Computed values

We ran DFT (PBEsol) on Ba2O2Se2Sn [P21/m, No. 11] and found that its atomic volume is 23.9 Å³/atom.
When BeCdSe3Zn [Imm2, No. 44] is calculated with PBEsol+D3(BJ), the atomic volume is 21.5 Å³/atom.
We ran r2SCAN-L on carborundum (SiC) [P3m1, No. 156] and found that its atomic volume is 10.3 Å³/atom. As measured, SiC (R3m) has a volume of 10.36 Å³/atom (diffraction).
When rutile VO2 [P42/mnm] is calculated with MACE-MPA-0 (machine-learned potential), the atomic volume is 10.3 Å³/atom. In experiments on VO2 (P42/mnm), the volume is 9.77 Å³/atom (diffraction).
When Cl4MnSr [P2/m, No. 10] (FM configuration) is calculated with rev-vdW-DF2, the atomic volume is 26.7 Å³/atom.
When C4NTi4W [R-3m, No. 166] is calculated with GFN1-xTB (tight binding), the atomic volume is 9.5 Å³/atom.
We ran BEEF-vdW on AlBi2Ga [Pmm2, No. 25] (under biaxial strain of -3% in the (001) plane) and found that its atomic volume is 33.3 Å³/atom.
When MgNa2SnTe4 [I-4] is calculated with PET-OMat-S (machine-learned potential) (remark: doubtful: it relaxed to a cell whose proportions differ from the given one's by over 8%), the atomic volume is 39.1 Å³/atom.
We ran HSE12 on Co5Rh [P-62m, No. 189] (remark: doubtful: it relaxed to a cell whose proportions differ from the given one's by over 8%) and found that its atomic volume is 12.9 Å³/atom.
We ran DFT (PBEsol) on Ag2F8RhSr [I-4m2, No. 119] (at 8 GPa) and found that its atomic volume is 12.5 Å³/atom.
When LaNaO6Zr2 [C2/c, No. 15] is calculated with DFT (PBEsol), the atomic volume is 16.8 Å³/atom.
We ran DFT (PBEsol) on H2Li2OS [P1, No. 1] (P1 ordering, 58% unlike pairs) and found that its atomic volume is 11.1 Å³/atom.
We ran r2SCAN meta-GGA on TaU2 [I4/mmm, No. 139] and found that its atomic volume is 19.7 Å³/atom.
We ran r2SCAN+D3(BJ)-ATM on Ce2Cl5O2 [Cmmm, No. 65] (under biaxial strain of -0.75% in the (010) plane) and found that its atomic volume is 26.4 Å³/atom.
We ran PET-MAD-S 1.6 (machine-learned potential) on AgAu3In3Pd2 [P-62m, No. 189] (at 5 GPa) and found that its atomic volume is 17.5 Å³/atom.
We ran DFT (PBEsol) on Ba2IrO6 [Fm-3m] and found that its atomic volume is 14.6 Å³/atom.
When CHN5O3 [Cc, No. 9] is calculated with vdW-DF2, the atomic volume is 11.4 Å³/atom. As measured, CHN5O3 (Cc) has a volume of 11.22 Å³/atom (173 K, diffraction).
When GaPdV [P63/mmc, No. 194] is calculated with PET-OMat-S (machine-learned potential) (remark: not the ground state), the atomic volume is 14.7 Å³/atom.
We ran DFT (PBEsol) on F5Na [I41/amd, No. 141] and found that its atomic volume is 13.4 Å³/atom.
When Se [R-3m] (at 4 GPa) is calculated with vdW-DF3-opt1, the atomic volume is 22.4 Å³/atom. Experimentally, Se (P21/c) at ambient pressure has a volume of 29.81 Å³/atom (299 K, diffraction).
When CdKPS4 [I-4, No. 82] is calculated with r2SCAN meta-GGA, the atomic volume is 29.9 Å³/atom.
We ran HSE06+D3(BJ) on Pt2Se10Sn2Ta [P-3m1, No. 164] (under uniaxial strain of -0.8% in the [1-100] direction) and found that its atomic volume is 21.7 Å³/atom.
When Al5Co2Ni2Pt [P4/mmm, No. 123] is calculated with r2SCAN meta-GGA, the atomic volume is 12.1 Å³/atom.
We ran DFT (PBEsol) on MgIn2SiN4 [I-42m] (+0.8% biaxial strain in the (001) plane) and found that its atomic volume is 13.0 Å³/atom.
We ran PET-OMAD-S (machine-learned potential) on Ca2Al3Ga5 [C222] and found that its atomic volume is 19.5 Å³/atom.
When P3Sb [R3, No. 146] is calculated with OFR2, the atomic volume is 22.3 Å³/atom.
We ran PET-OMAD-S (machine-learned potential) on AgAu2Cu2Zn2 [C2/m, No. 12] and found that its atomic volume is 14.3 Å³/atom.
When CoTi [Pnma, No. 62] is calculated with HSE06 hybrid DFT, the atomic volume is 12.9 Å³/atom.
When Cr5Fe [Cmmm, No. 65] is calculated with MEAM (force field), the atomic volume is 11.9 Å³/atom.
When BiI6InNa2 [R3, No. 146] (under biaxial strain of -0.5% in the (0001) plane) is calculated with HSE06 hybrid DFT, the atomic volume is 42.5 Å³/atom.
We ran DFT (PBEsol) on Hf6Sb2V [P-62m, No. 189] and found that its atomic volume is 20.5 Å³/atom.
When Cu2Se2SiTe [Imm2, No. 44] is calculated with r2SCAN meta-GGA, the atomic volume is 22.4 Å³/atom.